Computed values

Na4RuH6 (R-3c, rhombohedral), Ru-site Mn, site fraction 1/4 | DD-PBE0 | net spin magnetic moment per cell 1 μB | largest single-site spin moment (m_max) 1.156 μB
Zr2Si (dizirconium silicide) (I4/mcm, tetragonal), Si-site Li, site fraction 1/8 | HSE06 | energy of substitution 3.74 eV
Ag4In5 (C2/m), (100) surface, 15.0 Å film | HISS | calculated bandgap 0.00 eV
Tl2TiO3 (Pnma, orthorhombic), (100) surface plane, d_slab = 18.9 Å | PBEsol | ionization potential (IP) 5.27 eV
IrSn2 (Fm-3m, cubic), (311) surface plane, d_slab = 9.6 Å | PBEsol | N(E) within ~0.2 eV of EF 0.614 states/eV per atom
Pb7Se5Te2 (C2/m, monoclinic), Pb-site In (site 1 of 4), site fraction 1/21 | r2SCAN | energy of substitution 0.70 eV
Cu2CdGeSe4 (Pmn21) | HSE06 | lattice constant a 8.137 angstrom | b 6.933 angstrom | cell parameter along the c axis 6.645 angstrom | density 5.564 g/cc | mean nearest-neighbour (NN) spacing 2.426 angstrom | minimum distance between any two atoms 2.380 angstrom [experimental value: a = 8.064, b = 6.882, c = 6.604 Å (powder X-ray diffraction, on the paper's own axes), density = 5.638 g/cm³ (β, orthorhombic)]
Mg6ZnGa (C2/m, monoclinic), neutral interstitial C atom, 32-atom cell, chemical potentials of the pure elements | PET-OMat-S (machine-learned potential) | formation energy E_f 0.81 eV
ScHfIr2 (P4/mmm) | optB88-vdW | N(E) within ~0.2 eV of EF 0.494 states/eV per atom | average band velocity magnitude at EF 4.945 10⁵ m/s
Co4NiPtAl6 (C2/m, monoclinic) | PET-OMat-S (machine-learned potential) | G_VRH 60.39 GPa | E_Hill 161.5 GPa | frequency of the highest optical mode at Γ in the computed cell 384.5 1/cm | ΔH_mix relative to Co2PtAl3 (Cmmm) and Co2NiAl3 (Cmmm) 4.933 meV per atom | Voigt-Reuss-Hill Poisson ratio ν_VRH 0.337 | longitudinal sound velocity vl (polycrystalline) 5.790 km/s
Pd2CuAl4 (P4/mmm, tetragonal), Al-site In, site fraction 1/16 | r2SCAN+SOC | energy of substitution 0.75 eV
La2BiTe (R-3m) | optB88-vdW (remark: doubtful: it includes the strain energy of another functional's geometry) | E_form -1.37 eV per atom
CdZn3S2Te2 (P3m1, trigonal), (11-20) surface plane, d_slab = 4.1 Å | PET-MAD-S 1.6 (machine-learned potential) | surface formation energy 0.27 J/m²
NiSn3 (P63/m) | TM (remark: doubtful: it includes the strain energy of another functional's geometry) | E_form -0.18 eV per atom
Ga9NAs8 (P31m, trigonal) | MS-PBEl | calculated energy separation between the highest filled and lowest empty states 0.000 eV
Y3Au4Ga2 (C2/m) | PBEsol | E_form -0.86 eV per atom
NH4At (P-43m), (110) surface, 15.4 Å film | HSE06 | surface formation energy 0.12 J/m²
KGeO6I (P312), (11-20) surface, 10.1 Å film | r2SCAN+rVV10 | calculated minimum vertical band gap 1.506 eV
KCO2H (Cmcm, orthorhombic), (100) surface plane, d_slab = 5.8 Å | LDA | conduction band minimum below the vacuum level 2.73 eV
Si8C6SnGe (Pm, monoclinic) | PET-OMat-S (machine-learned potential) | E_form 0.19 eV per atom
Cd5SeTe4 (I-4m2) | MACE-MPA-0 (machine-learned potential) | mean atomic volume 35.4 Å³/atom
WCo8 (I4/mmm, tetragonal), (001) surface plane, d_slab = 7.0 Å | HSE06 | magnetic moment 1.46 Bohr magnetons per atom
MgHg2Te3 (Cc, monoclinic), (010) surface plane, d_slab = 20.6 Å | optB86b-vdW | calculated minimum vertical band gap 0.607 eV
YMnFeGe2 (I-4m2, tetragonal), (100) surface plane, d_slab = 5.8 Å | r2SCAN | mean nearest-neighbour (NN) spacing 2.530 angstrom | slab thickness d between the centres of the outermost atoms 4.138 angstrom | minimum distance between any two atoms 2.354 angstrom
InSbS (C2/m, monoclinic), freestanding sheet, 4L | HSEsol | calculated minimum vertical band gap 1.762 eV
Bi2AsTe (R-3m, rhombohedral), (10-10) surface plane, d_slab = 5.2 Å | r2SCAN | calculated bandgap 0.00 eV
Hf3ZrS4Se4 (P2/m, monoclinic), neutral Se vacancy defect (next to 1 Hf and 2 Zr), 24-atom host supercell | r2SCAN+D3(BJ) | average displacement of first-nearest-neighbor atoms away from the defect site 0.038 angstrom | max. displacement of host atoms 0.120 angstrom
Si3CSn2 (Cm, monoclinic), neutral Si vacancy defect (site 3 of 3), 36-atom host supercell | r2SCAN | N(E) within ~0.4 eV of EF 0.190 states/eV per atom
Ba6RhPd (C2/m, monoclinic) | r2SCAN | N(E) within ~0.4 eV of EF 0.741 states/eV per atom
Y2IrIn (P4/mmm), neutral Y-on-Ir antisite, 32-atom cell | PBEsol | N(E) within ~0.4 eV of EF 0.663 states/eV per atom
Cs2SnHgBr6 (R-3, rhombohedral) | HISS | calculated bandgap 1.10 eV
Mo2STe2Se (Pm, monoclinic) | r2SCAN+rVV10 | E_form -0.58 eV per atom